Simulation summary

DFT (PBEsol) run on EuSn3 (P4/mmm) finished: density of states within about 0.4 eV of the Fermi energy = 0.780 states/eV per atom, largest single-site spin moment (m_max) = 6.512 μ_B
DFT-LDA run on Al3BAs4 (R3m) finished: me* = 0.12 mₑ
DFT (PBEsol) run on CoCuTe4 (P2_1/c), +1.5% biaxial strain in the (001) plane finished: a-axis lattice constant = 6.504 Å, b = 6.419 Å, c-axis length = 6.266 Å, density = 8.038 g/cc, mean nearest-neighbour (NN) spacing = 2.564 Å, shortest center-to-vertex distance in the Cu coordination polyhedron = 2.630 Å
GW (G₀W₀@PBE) run on HfZrGe2O8 (P2), +1% biaxial strain in the (100) plane finished: computed energy gap = 5.53 eV
SevenNet-l3i5 (machine-learned potential) run on Al2NP (P3m1) finished: bulk elastic modulus = 107 GPa
SevenNet-0 (machine-learned potential) run on Mg2ZnO3 (I4/mmm), -1.6% uniaxial strain along [100] (remark: without LO-TO splitting) finished: highest Γ-point phonon frequency = 546 cm⁻¹
PET-OMAD-S (machine-learned potential) run on w-BN, -3% biaxial strain in the (10-10) plane finished: frequency of the lowest Γ-point optical mode (negative values denote imaginary frequencies) = 438.3 cm⁻¹
DFT (PBEsol) run on Rb2MnSe2 (Ibam), on the lattice of Rb2MnS2 finished: net magnetic moment μ = 1.00 μ_B/atom
DFT (PBEsol) run on Ge2Si (C2/m), +1% biaxial strain in the (001) plane, other dimensions held (remark: without LO-TO splitting) finished: highest Γ-point phonon frequency = 448 cm⁻¹
r2SCAN meta-GGA run on Sr2NbTiO6 (P4/mmm), +1.5% biaxial strain in the (001) plane finished: density of states within about 0.2 eV of the Fermi energy = 0.212 states/eV per atom, strain energy Es = 7.104 meV atom⁻¹, mean in-plane normal stress in the tension-positive convention = 5.750 GPa
MACE-MPA-0 (machine-learned potential) run on CuTiF6 (P-1) finished: V/N = 14.7 A^3/atom
MACE-MPA-0 (machine-learned potential) run on KScO2 (R-3m) finished: frequency of the lowest Γ-point optical mode (negative values denote imaginary frequencies) = 114.6 cm⁻¹
DFT (PBE) run on 4H-SiC (P63mc), started as P63mc (form 2) finished: relative total energy (R3m phase taken as zero) = -0.06 meV atom⁻¹
DFT (PBE) run on arsenopyrite FeAsS (remark: doubtful; without LO-TO splitting) finished: highest Γ-point phonon frequency = 443 cm⁻¹
DFT-LDA run on ε-InSe (P-6m2) (remark: without LO-TO splitting) finished: highest Γ-point phonon frequency = 231 cm⁻¹ [measured: highest zone-centre phonon 226 cm⁻¹ (Raman scattering)]
DFT (PBEsol) run on Ti7NiSi8 (Pm), -1.5% biaxial strain in the (001) plane finished: V/N = 14.0 A^3/atom